Within GGA-PBE, Tb3Al in Pm-3m (-2% uniaxial strain along [111]) is found to have a magnetic moment per atom of 4.5 μ_B/atom.
A-type Gd2O3 (+0.8% uniaxial deformation along [0001]) was studied in GGA-PBE, where its magnetic moment per atom equals 2.8 μ_B/atom.
MoTiV2O8 in Cm was studied in GGA-PBE, where its magnetic moment per atom equals 0.3 μ_B/atom.
MoCo9 in P-6m2 (under biaxial strain of +0.8% in the (0001) plane) was studied in GGA-PBEsol, where its magnetic moment per atom equals 1.3 μ_B/atom.
Within GGA-PBEsol, VNiP in F-43m ([001]–[110] shear strain: +1.2%) is found to have a magnetic moment per atom of 0.6 μ_B/atom.
L11 NiCu in R-3m was studied in WC, where its magnetic moment per atom equals 0.0 μ_B/atom.
MnCoSn2 in P2/m was studied in GGA-PBE, where its magnetic moment per atom equals 0.7 μ_B/atom.
Within GGA-PBEsol, rock-salt FeO (under biaxial strain of +2.4% in the (111) plane) is found to have a magnetic moment per atom of 2.0 μ_B/atom.
Within GGA-PBE, RhPt2Pd2Au3 in P2/m (-1% biaxial strain in the (001) plane) (remark: doubtful: the k-mesh, or the interpolation on it, may be too coarse) is found to have a magnetic moment per atom of 0.1 μ_B/atom.
TlAgNiF4 in I4mm was studied in r²SCAN, where its magnetic moment per atom equals 0.3 μ_B/atom.
As measured, Fe (Im-3m) has a saturation moment per atom of 2.22 μB (magnetization). bcc Fe in Im-3m was studied in GGA-PBEsol, where its magnetic moment per atom equals 2.1 μ_B/atom.
cubic SrVO3 in Pm-3m (+0.5% biaxial strain in the (111) plane) was studied in GGA-PBE, where its magnetic moment per atom equals 0.0 μ_B/atom.
Within optB88-vdW, Mo6FeSe8 in R-3 is found to have a magnetic moment per atom of 0.2 μ_B/atom.
CaCoCO4 in Ccc2 was studied in PBE+U, where its magnetic moment per atom equals 0.0 μ_B/atom.
Within r²SCAN, Co3Si in P63/mmc (spin-polarized, FM) is found to have a magnetic moment per atom of 0.9 μ_B/atom.
Within GGA-PBE, CoNiO2 in R-3m (-2.4% biaxial strain in the (11-20) plane) is found to have a magnetic moment per atom of 0.2 μ_B/atom.
In the lab, FeCl2 (R-3m) shows a saturation moment per atom of 1.467 μB (single crystal, in a saturating field, 4.2 K, saturation magnetisation above the metamagnetic transition). Within r²SCAN, FeCl2 in R-3m is found to have a magnetic moment per atom of 1.3 μ_B/atom.
CrZr4NbN6 in P-3m1 (at the lattice parameters of CrTi4NbN6) was studied in optB86b-vdW, where its magnetic moment per atom equals 0.1 μ_B/atom.
Mn3Ni3AsP2 in P-6 was studied in r²SCAN (remark: not the ground state), where its magnetic moment per atom equals 1.1 μ_B/atom.
Within GGA-PBE, WMnS2Se2 in P3m1 is found to have a magnetic moment per atom of 0.2 μ_B/atom.
Within r²SCAN+rVV10, ilmenite-type MnGeO3 in R-3 is found to have a magnetic moment per atom of 0.0 μ_B/atom.
Within GGA-PBE, BaSrRu2O6 in P4/mmm is found to have a magnetic moment per atom of 0.4 μ_B/atom.
Within GGA-PBEsol, Fe5Ni in Cmmm (at 7.5 gigapascals) is found to have a magnetic moment per atom of 2.1 μ_B/atom.
Within TPSS, FeMn2CGa in P4/mmm is found to have a magnetic moment per atom of 0.9 μ_B/atom.
A 2D sheet of NiO (biaxial in-plane strain ε = -0.75%) was studied in HSE03 (remark: doubtful: the cells may be in different spin or electronic states, so their differences needn't come from the stated change), where its magnetic moment per atom equals 0.0 μ_B/atom.
Within GGA-PBEsol, La2CoCuSb4 in P-4m2 (+0.75% biaxial strain in the (001) plane) (remark: doubtful) is found to have a magnetic moment per atom of 0.1 μ_B/atom.
Within PBE+U, Eu2Mn15Ga2C3 in R-3m is found to have a magnetic moment per atom of 0.3 μ_B/atom.
Within GGA-PBE, Fe2OF3 in Cmcm (under biaxial strain of +0.5% in the (001) plane) (remark: not the ground state) is found to have a magnetic moment per atom of 1.5 μ_B/atom.
Li4Mn3CoO8 in P2 was studied in PBE+U, where its magnetic moment per atom equals 0.2 μ_B/atom.
Hf2Cr3B6 in Cmmm was studied in GGA-PBE, where its magnetic moment per atom equals 0.0 μ_B/atom.
SnReS4 in P3m1 (at 1.5 gigapascals) was studied in LDA, where its magnetic moment per atom equals 0.1 μ_B/atom.
Within optB88-vdW, TiCrB3 in Cmcm is found to have a magnetic moment per atom of 0.2 μ_B/atom.